Calculated properties

Te₂MoO₉ (No. 164), at a pressure of 9 GPa | HSE06@PBE | theoretical smallest direct gap: 2.948 eV
SnGeSi14 (P-42m) | AM05 | cell volume per atom: 21.2 Å^3/atom
Sr₂PbTiO₆ (No. 123) | DFT-PBEsol | formation energy: -2.42 eV atom⁻¹
CdIn2O4 (Imma), +1.5% biaxial strain in the (001) plane, other dimensions held | DFT-PBEsol | average nearest-neighbor distance ⟨dNN⟩: 2.142 Å | distance from cadmium to the closest atom in its first coordination shell: 2.299 Å | largest Cd–ligand distance in the first coordination shell: 2.343 Å
LaNi₂P₂ (No. 139) | MACE-MPA-0 (machine-learned potential) | cell volume per atom: 15.3 Å^3/atom; vs measured: volume 15.47 Å³/atom (diffraction)
YScGaN3 (P3m1) | GW (G0W0 from LDA) | theoretical smallest direct gap: 2.813 eV
trigonal Te | SevenNet-0 (machine-learned potential) (remark: doubtful: it relaxed to a cell whose proportions differ from the given one's by over 8%) | modulus of rigidity (Hill average): 7.77 GPa | Young's modulus (Voigt–Reuss–Hill average): 22.18 GPa | elastic stiffness coefficient c11: 59.05 GPa | elastic stiffness coefficient c12: 44.50 GPa | elastic stiffness coefficient c13: 46.52 GPa | elastic stiffness coefficient c33: 59.07 GPa; vs measured: shear modulus 15.5 GPa (trigonal, polycrystal, 293 K), Young's modulus 41.2 GPa (A8), C11 33 GPa, C12 9.1 GPa (single crystal), C13 24.5 GPa (single crystal), C33 71.7 GPa (single crystal)
Pt | DFT-PBEsol (remark: doubtful) | elastic stiffness coefficient c11: 349.6 GPa | νH: 0.396 | vL (polycrystal): 4.144 km s⁻¹; vs measured: C11 346.7 GPa (cubic, single crystal), Poisson's ratio 0.39 (298 K, annealed), longitudinal speed of sound 4075 m/s (fcc)